Computed values

Y2Al3 (Cmcm) by PET-OMat-S (machine-learned potential) => formation enthalpy -0.47 eV per atom
LiZn2ScO4 (I-42m) by evGW@r2SCAN => calculated electronic band gap 5.44 eV
RuNi3 (Pm-3m), on the lattice of RuPd3 by PET-OMat-S (machine-learned potential) => bulk modulus B_0 46 GPa
Sc5Pt4Sn (P4/mmm) by r2SCAN+rVV10 => N(E) within ~0.2 eV of E_F 0.560 states/eV per atom
HfCr4In3 (P4/mmm) by GGA-PBEsol => formation enthalpy 0.37 eV per atom
CO2 (P42/mnm) by r2SCAN+D3(BJ) => c33 14.72 GPa, c44 8.46 GPa, ν_H 0.282; vs experiment: CO2 (Pa-3): Poisson's ratio 0.26 (80 K)
stannite-type MgCu2SnS4 by MS1 (remark: doubtful: it includes the strain energy of another functional's geometry) => formation enthalpy -0.61 eV per atom
Pd6In2SnSb (P-6m2) by GGA-PBEsol => formation enthalpy -0.43 eV per atom
PbZn3Te4 (I-42m) by PET-OMAD-S+D3(BJ) (machine-learned potential) (remark: without LO-TO splitting) => highest Γ-point phonon frequency 205 1/cm
ordered Y2Se0.5Te2.5 (C2/m), -1.2% biaxial strain in the (010) plane by r²SCAN => longest center-to-vertex distance in the Se coordination polyhedron 3.059 Å, strain along the (010) plane normal 0.626 %
RuIrNi2Al4 (Pmm2), +2.25% biaxial strain in the (001) plane by r²SCAN (remark: doubtful: the k-mesh, or the interpolation on it, may be too coarse) => N(E) within ~0.2 eV of E_F 0.404 states/eV per atom
LiLa2AgO2Se2 (P-4m2) by DSH => calculated lowest direct band-gap energy E_dir 3.437 eV
MnCo4In5 (P4/mmm) by r²SCAN => N(E) within ~0.2 eV of E_F 0.571 states/eV per atom, degree of spin polarisation around E_F -28.20 %, maximum site-projected spin moment 3.386 Bohr magnetons
AuSnSb (P3m1) by r²SCAN => formation enthalpy -0.05 eV per atom
Y4Co3Pt (P4/mmm) by OFR2 => net magnetic moment μ 0.22 μ_B/atom
Pd5Al (Pmmn) by r²SCAN => ρ 10.58 g cm⁻³, avg. NN distance r_NN 2.707 Å, unit-cell edge length a 3.862 Å, cell length b 8.248 Å, cell parameter along the c axis 5.511 Å, average distance from the Pd site to its 12 nearest neighbors 2.748 Å